G-phase Al12Mn (under biaxial strain of -1.5% in the (001) plane) was studied in vdW-DF, where its density of electronic states g(E) within roughly 0.4 eV on either side of the Fermi level equals 0.284 states/eV per atom.

Within GGA-PBEsol, NiSi3Zr [Cmmm, No. 65] (at a pressure of 6 GPa) is found to have a mean atomic volume of 14 A^3/atom.

Ni7Ta [Fm-3m, No. 225] (uniaxially strained by -1.5% along [110]) was studied in r²SCAN-L, where its computed E_gap equals 0.0 eV.

Fe2Mn7 [P-62m, No. 189] was studied in GGA-PBEsol, where its density of electronic states g(E) within roughly 0.2 eV on either side of the Fermi level equals 1.343 states/eV per atom.

AlAs4Ga2In [I-4, No. 82] was studied in r²SCAN, where its compression modulus equals 70 GPa.

Within r²SCAN, GeIrTi [Pnma, No. 62] is found to have a mean atomic volume of 15 A^3/atom.

Within GGA-PBEsol, Ba2Ga3Ge [Imm2, No. 44] is found to have a D_calc of 5.624 g/cc, an average distance from each atom to its closest neighbor of 2.835 angstrom, a lattice constant a of 4.357 angstrom, a b-axis length of 10.02 angstrom, a lattice constant c of 7.527 angstrom and a mean bond length between the Ga site and its 3 nearest neighbours of 2.504 angstrom.

Hg4Pb3Se2Te5 [R3m, No. 160] was studied in GGA-PBEsol, where its heat of formation equals -0.2 eV/atom.

Fe3Ta4 [P6/mmm, No. 191] was studied in r²SCAN, where its density of electronic states g(E) within roughly 0.2 eV on either side of the Fermi level equals 0.769 states/eV per atom, its spin polarization around the Fermi energy equals 15.32 % and its highest spin moment of any atom equals 2.078 μB.

Be4MgTe5 [I-4m2, No. 119] was studied in r²SCAN, where its hole effective mass (harmonic mean over directions) equals 0.389 m_e and its median of the energy distribution of optical transitions equals 5.606 eV.

Within r²SCAN, PtRu [Pmma, No. 51] is found to have a mean atomic volume of 14 A^3/atom.

Within r²SCAN+D3(BJ), GaSSeTl [P63mc, No. 186] (+3.6% [11-20] uniaxial strain, lateral dimensions fixed) is found to have a computed E_gap of 0.3 eV.

Within optPBE-vdW, GaSb [Pa-3] is found to have a mean atomic volume of 28 A^3/atom.

BiGaSe4 [Cmmm, No. 65] was studied in SCAN+rVV10 (remark: doubtful: it relaxed to a cell whose proportions differ from the given one's by over 8%), where its computed E_gap equals 0.0 eV.

Cu4GeHg2S4Se4Si [P1, No. 1] (under biaxial strain of -0.8% in the (010) plane) was studied in HSE, where its mean atomic volume equals 21 A^3/atom.

Ag2O4Zn [Fd-3m, No. 227] (lattice parameters set to Cu2ZnO4 values) was studied in GGA-PBEsol (remark: doubtful: a missing or small moment may come from starting with too little spin, or none), where its density of electronic states g(E) within roughly 0.4 eV on either side of the Fermi level equals 0.971 states/eV per atom.

SrAgO2 [P4/mmm] was studied in SevenNet-l3i5 (machine-learned potential), where its heat of formation equals -1.5 eV/atom.

Within r²SCAN, AlCd3In2 [Cmmm, No. 65] is found to have a mean atomic volume of 23 A^3/atom.

Within r²SCAN, IrLi4O4 [I4/m, No. 87] (remark: not the ground state; doubtful) is found to have an average electron effective mass of 5.07 m_e.

CdMgS2 [P-4m2, No. 115] was studied in MACE-MPA-0 (machine-learned potential), where its second-order elastic constant C44 equals 26.33 GPa, its Poisson's ratio (Voigt–Reuss–Hill average) equals 0.361, its isotropic aggregate V_P equals 4.717 km/s, its polycrystalline transverse sound velocity equals 2.202 km/s and its Debye temperature from elastic wave velocities equals 253.5 K.

Within rev-vdW-DF2, Ag2SeSrTe [P3m1, No. 156] (under biaxial strain of -3% in the (10-10) plane) is found to have a mean atomic volume of 27 A^3/atom.

Ba2IrScO6 [Fm-3m] was studied in r²SCAN, where its second-order elastic constant C44 equals 85.60 GPa, its highest spin moment of any atom equals 1.115 μB, its Poisson's ratio (Voigt–Reuss–Hill average) equals 0.263, its isotropic aggregate V_P equals 6.212 km/s, its polycrystalline transverse sound velocity equals 3.520 km/s and its Debye temperature from elastic wave velocities equals 488.1 K.

Within MACE-MPA-0 (machine-learned potential), Ga3Ni12Os [P4/mmm, No. 123] is found to have a lowest optical-branch frequency at the BZ center (negative for an imaginary mode) of 67.74 1/cm.

Within AM05, BNi2 [I4/mcm, No. 140] (uniaxially strained by +0.5% along [001]) is found to have a mean atomic volume of 8 A^3/atom. Experiment gives unstrained BNi2 (I4/mcm) a volume of 8.82 Å³/atom (diffraction).

Within LAK, chalcopyrite MgN2Si (under biaxial strain of +1.2% in the (001) plane) is found to have an average electron effective mass of 0.44 m_e.

Pd2CuGa [P4/mmm] (+1.6% biaxial strain in the (001) plane) was studied in GGA-PBEsol, where its mean atomic volume equals 14 A^3/atom.

Within HSE, tetragonal LaO4V [I41/amd, No. 141] (+2.25% biaxial strain in (001), no Poisson relaxation) is found to have a computed E_gap of 4.7 eV. In the lab, unstrained LaO4V (monoclinic monazite, P21/c) shows a band gap of 3.4 eV (powder, 300 K, diffuse reflectance).

Within PBEsol+DMFT, CoGe2Pt2Ti [P-6m2, No. 187] (at a pressure of 6 GPa) is found to have a largest long-lived d-shell local moment in the paramagnetic state of 0.381 μB, a max. instantaneous d moment of 1.657 μB and a quasiparticle mass enhancement factor m*/m_b of 1.356.

Within r²SCAN, PtTi [C2/m, No. 12] is found to have a heat of formation of -0.9 eV/atom.

Within r²SCAN, GaAlTe2 [I4/mcm] (on the lattice of GaAlSe2) is found to have a density of electronic states g(E) within roughly 0.2 eV on either side of the Fermi level of 0.025 states/eV per atom.

GeNi8SiY2 [Immm, No. 71] was studied in GGA-PBEsol, where its density of electronic states g(E) within roughly 0.4 eV on either side of the Fermi level equals 0.647 states/eV per atom.

As2Ba3In2P2 [Cm, No. 8] was studied in r²SCAN, where its computed E_gap equals 0.4 eV.